First-principles data

CuYSrS3 [Pnma] | r2SCAN meta-GGA (remark: without LO-TO splitting) | highest zone-center phonon frequency 309 cm-1
LaHgTc2O8 [P-3m1] | r2SCAN+rVV10 (remark: has imaginary modes; without LO-TO splitting) | highest zone-center phonon frequency 956 cm-1
Ca3AsN [Pnma] | r2SCAN meta-GGA (remark: without LO-TO splitting) | highest zone-center phonon frequency 501 cm-1
Ni3O4 [Cmmm] | PBEsol+U (remark: without LO-TO splitting) | highest zone-center phonon frequency 632 cm-1
W2Ag3Na3O6F6 [R-3] | r2SCAN meta-GGA (remark: without LO-TO splitting) | highest zone-center phonon frequency 900 cm-1
MgSb2F8 [C2/m] | r2SCAN+rVV10 (remark: has imaginary modes; without LO-TO splitting) | highest zone-center phonon frequency 570 cm-1
CoBiF5 [C2/c] | r2SCAN+U (remark: has imaginary modes; without LO-TO splitting) | highest zone-center phonon frequency 520 cm-1
PdNiCsF5 [Imma] | r2SCAN+U (remark: without LO-TO splitting) | highest zone-center phonon frequency 555 cm-1
CoNi7Si8 [P-1] | r2SCAN meta-GGA (remark: without LO-TO splitting) | highest zone-center phonon frequency 423 cm-1
NiRuF5 [C2/c] | r2SCAN+U (remark: has imaginary modes; without LO-TO splitting) | highest zone-center phonon frequency 590 cm-1
TiK8As4 [Fd-3m] | r2SCAN+rVV10 (remark: without LO-TO splitting) | highest zone-center phonon frequency 269 cm-1
AlBa3Sb3 [Cmce] | r2SCAN+rVV10 (remark: without LO-TO splitting) | highest zone-center phonon frequency 293 cm-1
Cr4BaS7 [P21/c] | r2SCAN meta-GGA (remark: without LO-TO splitting) | highest zone-center phonon frequency 393 cm-1
Ge3Sb4O12 [I-43d] | r2SCAN meta-GGA (remark: without LO-TO splitting) | highest zone-center phonon frequency 849 cm-1
Co2O(PO4) [I41/amd] | r2SCAN+U (remark: without LO-TO splitting) | highest zone-center phonon frequency 1038 cm-1
orthorhombic FeLaO3 | r2SCAN+U (remark: without LO-TO splitting) | highest zone-center phonon frequency 666 cm-1; vs experiment: highest zone-centre phonon 641.9 cm⁻¹ (powder, 80 K, Raman)
Ba2PdZrO6 [Fm-3m] | r2SCAN meta-GGA (remark: without LO-TO splitting) | highest zone-center phonon frequency 749 cm-1
Cu2BiLaO2S2 [P4mm] | r2SCAN meta-GGA (remark: without LO-TO splitting) | highest zone-center phonon frequency 457 cm-1
Sc2AlF9 [P-3m1] | r2SCAN meta-GGA (remark: without LO-TO splitting) | highest zone-center phonon frequency 698 cm-1
Ni2Ge [Pnma] | r2SCAN meta-GGA (remark: without LO-TO splitting) | highest zone-center phonon frequency 294 cm-1
PdBa2H4 [Pnma] | r2SCAN meta-GGA (remark: without LO-TO splitting) | highest zone-center phonon frequency 1343 cm-1
LaSr3P3 [P213] | r2SCAN+rVV10 (remark: without LO-TO splitting) | highest zone-center phonon frequency 273 cm-1
Ba3Sb2O8 [R-3m] | r2SCAN meta-GGA (remark: has imaginary modes; without LO-TO splitting) | highest zone-center phonon frequency 773 cm-1
ZnCd2Se2S [Cmc21] | r2SCAN+rVV10 (remark: without LO-TO splitting) | highest zone-center phonon frequency 309 cm-1
CH3O3PSn [P21/c] | r2SCAN+rVV10 (remark: without LO-TO splitting) | highest zone-center phonon frequency 3118 cm-1
ZrSe3 [Cmcm] | r2SCAN+rVV10 (remark: without LO-TO splitting) | highest zone-center phonon frequency 302 cm-1; vs experiment: ZrSe3 (ZrSe3 type, P21/m): highest zone-centre phonon 302 cm⁻¹ (Ag mode, Se-Se pair stretch, Raman)
CaUP2O8 [Pnma] | r2SCAN+U (remark: without LO-TO splitting) | highest zone-center phonon frequency 1110 cm-1
ordered InSb0.25As0.75 [P-43m] | r2SCAN+rVV10 (remark: without LO-TO splitting) | highest zone-center phonon frequency 207 cm-1
MoF4 [P1] | r2SCAN+U+rVV10 (remark: without LO-TO splitting) | highest zone-center phonon frequency 685 cm-1
NbSr3NaO6 [R-3c] | r2SCAN meta-GGA (remark: without LO-TO splitting) | highest zone-center phonon frequency 703 cm-1
Cu2Cr3HfSe8 [R-3m] | r2SCAN meta-GGA (remark: without LO-TO splitting) | highest zone-center phonon frequency 273 cm-1
CaSr3Ba2Te6 [C2/m] | r2SCAN+rVV10 (remark: without LO-TO splitting) | highest zone-center phonon frequency 160 cm-1